Computed values

The (100) surface of GeSi5 (Imm2) (3.9 Å film, hydrogen-capped) was studied in LDA, where its VBM depth below vacuum equals 5.19 eV.

Within r2SCAN, the (11-20) surface of Hg4ZnTe5 (R3m) (6.8 Å film) is found to have a VBM depth below vacuum of 5.17 eV.

Within HSE06, a 2D sheet of WS3 (P4/ncc, no. 130) (2L) is found to have a VBM depth below vacuum of 6.21 eV.

Within rVV10, the Li2HfO3(100) surface (C2/m, no. 12) (slab thickness = 18.7 Å) is found to have a VBM depth below vacuum of 6.12 eV.

Within HSE03, the PbSnSe2(11-20) surface (R-3m, no. 166) (slab thickness = 8.7 Å) is found to have a VBM depth below vacuum of 4.82 eV.

Within PBEsol, the (001) surface of MgSiO3 (C2/m) (16.5 Å film) is found to have a VBM depth below vacuum of 6.08 eV.

The (110) surface of ScGaAl2N4 (P4mm) (6.4 Å film) was studied in PBE, where its VBM depth below vacuum equals 4.15 eV.

The (11-20) surface of In3Al2As2Sb3 (R3m) (8.9 Å film) was studied in PBE, where its VBM depth below vacuum equals 4.85 eV.

Within r2SCAN, the (11-20) surface of PbSnSSe (P3m1) (4.1 Å film) is found to have a VBM depth below vacuum of 5.04 eV.

the α-MgH2(001) surface (slab thickness = 18.0 Å) was studied in r2SCAN, where its VBM depth below vacuum equals 5.69 eV.

the phenacite-type Ge3N4(0001) surface (slab thickness = 4.6 Å) was studied in PBE, where its VBM depth below vacuum equals 6.08 eV.

A 2D sheet of BiSbS3 (R3m, no. 160) (2L) was studied in PBE+D3(BJ) (remark: doubtful), where its VBM depth below vacuum equals 5.80 eV.

Within r²SCAN+rVV10, the Nb2O5(010) surface (Pmmn, no. 59) (slab thickness = 12.9 Å) is found to have a VBM depth below vacuum of 6.09 eV. Experiment gives Nb2O5 (phase not stated) an ionisation energy of 7.79 eV.

Within PBEsol+D3, the wurtzite MgTe(10-10) surface (P6_3mc, no. 186) (slab thickness = 4.0 Å) is found to have a VBM depth below vacuum of 5.87 eV.

Within LDA, a film, in (110) orientation, of BP (around 8 angstroms thick, outermost phosphorus swapped out for arsenic) is found to have a VBM depth below vacuum of 5.42 eV.

Within PBEsol, the (11-20) surface of ScInN2 (P3m1) (3.5 Å film) is found to have a VBM depth below vacuum of 4.54 eV.

A 2D sheet of ZrSe2 (P6_3/mmc, no. 194) (3L) was studied in PBE+D3(BJ), where its VBM depth below vacuum equals 5.81 eV. When ZrSe2 (P-3m1) is measured, the ionisation energy is 6.12 eV (single crystal, (001) face, photoemission).

Within HSE06@PBE, the (100) surface of stishovite (SiO2) (P4_2/mnm, no. 136) (slab thickness = 8.4 Å) is found to have a VBM depth below vacuum of 10.05 eV. Experiment gives SiO2 (amorphous) an ionisation energy of 9.4 eV.

Within PBE+D3(BJ), a 2D sheet of GeS2 (P4_2/nmc, no. 137) (1 ML) is found to have a VBM depth below vacuum of 5.61 eV.

Within HSE06, S substituting for I in a sheet of CdI2 (under +1% of biaxial strain in its plane, 7.14% S) (remark: doubtful) is found to have a VBM depth below vacuum of 6.98 eV.

the AlB3P2As2(11-20) surface (R3m, no. 160) (slab thickness = 8.5 Å) was studied in LDA, where its VBM depth below vacuum equals 5.31 eV.

Within MS2, the ordered In0.5Al0.5Sb(11-20) surface (R3m, no. 160) (slab thickness = 9.0 Å) is found to have a VBM depth below vacuum of 4.94 eV.

the LaYO3(11-20) surface (P3m1, no. 156) (slab thickness = 7.6 Å) was studied in PBEsol, where its VBM depth below vacuum equals 4.24 eV.

A 2D sheet of SnO (Pmn2_1, no. 31) (3L) was studied in r²SCAN+rVV10, where its VBM depth below vacuum equals 5.31 eV. In experiments on SnO (P4/nmm), the ionisation energy is 4.65 eV (film, p-type, measured in air, photoelectron spectroscopy in air).

the ordered Sn0.5Ge0.5(0001) surface (R-3m, no. 166) (14.4 Å layer with hydrogen surface passivation) was studied in PBEsol (remark: doubtful: the k-points may have missed a band edge, or a crossing of bands), where its VBM depth below vacuum equals 4.62 eV.

Within LDA, a sheet of Pb4SSe2Te (Cm) (1 layer) (remark: doubtful) is found to have a VBM depth below vacuum of 4.71 eV.

A sheet of SnPtTeSSe2 was studied in HSE06 (remark: doubtful), where its VBM depth below vacuum equals 5.87 eV.

Within PBEsol, germanium at the boron position in a sheet of BAs (1 of 16 replaced) (remark: doubtful) is found to have a VBM depth below vacuum of 4.97 eV.

the B1 NaBr(110) surface (slab thickness = 4.3 Å) was studied in PBE+D4, where its VBM depth below vacuum equals 6.18 eV.

A 2D sheet of BiSb3Se2Te4 (Cm, no. 8) (1 ML) was studied in HSE06, where its VBM depth below vacuum equals 5.28 eV.

Within r²SCAN+D3(BJ)-ATM, a 2D sheet of WSeS (C2/m, no. 12) (4L) is found to have a VBM depth below vacuum of 5.13 eV.

Within optB88-vdW, the (11-20) surface of BaHfSbBi (R3m) (8.8 Å film) is found to have a VBM depth below vacuum of 3.72 eV.